{"formula": "Cu2ClI", "sg": "No. 26", "xc": "PET-OMAD-S (machine-learned potential)", "lowest optical phonon at the zone centre (negative if imaginary) [cm⁻¹]": 31.89}
{"formula": "(11-20)-oriented GaBP2 surface", "sg": "No. 156", "case": "d_slab = 5.2 Å", "xc": "DFT (PBEsol)", "surface energy [J/m²]": 0.79}
{"formula": "TlAs", "case": "(110) slab, ca. 9 Å thick, outermost arsenic exchanged for phosphorus", "xc": "DFT (PBE)", "mean distance to the nearest neighbour [Å]": 2.660, "height between the outermost atoms [Å]": 7.021, "distance from a replaced site to the nearest atom of the rest of the film [Å]": 2.637}
{"formula": "Fe2Co3NiO8", "sg": "No. 166", "xc": "DFT (PBEsol)", "remark": "doubtful", "density of states within about 0.4 eV of the Fermi level [states/eV per atom]": 0.444, "spin polarisation near the Fermi level [%]": -65.88, "largest spin moment on one atom [μB]": 3.353, "energy of mixing from FeNi2O4 and FeCo2O4 in the Fd-3m structure [meV/atom]": -42.16}
{"formula": "1T-hafnium disulfide", "sg": "No. 164", "case": "nanosheet, number of layers: 2", "xc": "PBE0@PBE", "ionization energy [eV]": 7.26}
{"formula": "Ba2CuWO6", "sg": "I4/m", "xc": "SevenNet-0 (machine-learned potential)", "remark": "doubtful", "volume [Å³ per atom]": 14.1, "measured": "volume 13.37 Å³/atom (diffraction)"}
{"formula": "β-Ge3N4", "sg": "P63/m", "case": "(0001) surface, 6.2 Å film", "xc": "PBE+D3", "ionization energy [eV]": 6.15}
{"formula": "(010)-oriented Ga3Sb2P surface", "sg": "No. 44", "case": "d_slab = 6.2 Å", "xc": "DFT (PBEsol)", "remark": "doubtful", "work function [eV]": 4.83}